Formula	Space group	Case	Functional	Remark	Result	experiment
rhombohedral BiFeO3	R3c	Na substituting for Fe, 1 in 8	GGA-PBEsol	-	net spin magnetic moment per cell 3 μB; largest single-site spin moment (m_max) 3.536 μB	-
Sn4Ge4Se5Te3	Pm, no. 6	two-dimensional (2D) nanosheet, N = 2 layers	r2SCAN+rVV10	doubtful: the cells may differ in a second way, such as a distortion that only some of them made, so their differences needn't come from the stated change	energy of cleavage 0.5 J/m2	-
Ta4Ru3Al	P4/mmm	(110) surface, 8.5 Å film	GGA-PBEsol	doubtful	DOS within ~0.2 eV of EF 0.580 states/eV per atom	-
Na2Li2SrP2	R-3m, no. 166	(11-20) surface, 4.4 Å thick film	SCAN+rVV10	-	ionization potential (IP) 3.0 eV	-
Mo2FeB2	P4/mbm, no. 127	Zn_Fe center, 1/6 substitution	GGA-PBEsol	-	DOS within ~0.4 eV of EF 0.557 states/eV per atom; near-EF spin polarization -21.60 %; net spin magnetic moment per cell 8.644 μB; largest single-site spin moment (m_max) 1.672 μB	-
LiO	P-6m2, no. 187	(11-20) surface, 9.3 Å thick film	r2SCAN+D4	-	calculated smallest valence-to-conduction band gap at the same k-point 2.716 eV	bulk LiO (P63/mmc): optical gap 3.0 eV (powder, 295 K, UV/Vis diffuse reflectance)
NbW2Mo8	C2/m, no. 12	neutral V_W center, 33-atom host supercell	r²SCAN	-	DOS within ~0.4 eV of EF 0.574 states/eV per atom	-
Ca2Cu3ZnGe4	P-4m2, no. 115	neutral V_Ge center (site 3 of 3), 30-atom host supercell	GGA-PBEsol	-	DOS within ~0.4 eV of EF 0.388 states/eV per atom	-
Sc5Si3	P63/mcm, no. 193	-	optB88-vdW	-	DOS within ~0.4 eV of EF 0.684 states/eV per atom	-
NaLiBe2P2	P-3m1, no. 164	-	PBEsol+D3(BJ)	-	calculated smallest valence-to-conduction band gap at the same k-point 2.210 eV	-
TiMo6Al	C2/m, no. 12	neutral C_i center, 24-atom cell, μi = μi(pure element)	AM05	doubtful: it includes the strain energy of another functional's geometry	formation energy E_f 0.3 eV	-
V8Ir	I4/mmm, no. 139	(110) surface, 12.6 Å thick film	HISS	-	calculated bandgap energy 0.0 eV	-
2H-MoTe2	P63/mmc	Mn substituting for Mo, 1 in 8	rVV10	-	energy of substitution 0.9 eV	-
Mg2LaAu4Zn	R-3m, no. 166	(10-10) surface, 3.9 Å thick film	r²SCAN	-	mean nearest-neighbor separation 2.706 angstrom; film thickness measured between the outermost atomic centers 3.506 angstrom; closest atom–atom distance 2.628 angstrom	-
FeAl2B2	P4/mbm	neutral B-on-Fe antisite, 40-atom cell	PBEsol+DMFT	-	largest lasting magnetic moment of any d shell in the paramagnetic regime 0.296 μB; largest instantaneous d-shell moment m_inst 1.655 μB	-
CaMn2Bi2	P21/m, no. 11	-	r²SCAN	not the ground state	bulk modulus 44 GPa	CaMn2Bi2 (trigonal La2O3-type, P-3m1): bulk modulus 38.6 GPa (single crystal, 296 K, single-crystal XRD compression curve)
Zr6Ga2Al	P-62m	(10-10) surface, 19.5 Å film	HSE06	-	DOS within ~0.2 eV of EF 0.922 states/eV per atom	-
VCo2Pt	P4/mmm	neutral Co vacancy, 32-atom cell, from the pure elements	GGA-PBEsol	-	formation energy E_f 2.0 eV	-
Mg5Zn2O7	Immm, no. 71	-	GGA-PBEsol	-	average electronic part of the relative permittivity 3.755; orientationally averaged refractive index in the long-wavelength limit 1.938	-
HfCo4Ga3	P4/mmm	-	GGA-PBEsol	-	DOS within ~0.4 eV of EF 0.677 states/eV per atom	-
FeBiO4	Cmmm, no. 65	neutral V_Fe center, 24-atom host supercell	r²SCAN	-	average displacement of first-nearest-neighbor atoms away from the defect site 0.171 angstrom; maximum change in position of a host atom 0.326 angstrom	-
HfZr2TiN4	P-6m2, no. 187	W_Ti center, 1/4 substitution	vdW-DF-cx	-	DOS within ~0.4 eV of EF 0.320 states/eV per atom	-
Ti2ZnN	P63/mmc, no. 194	(10-10) surface, 12.9 Å thick film	GGA-PBEsol	-	WF 4.0 eV	-
CuGaTe2	-	(110) thin film, thickness ≈ 8 Å	GGA-PBEsol	-	unit-cell parameter a 7.327 angstrom; cell parameter along the b axis 7.327 angstrom; mean nearest-neighbor separation 2.531 angstrom; out-of-plane distance between the outermost atoms 6.992 angstrom	-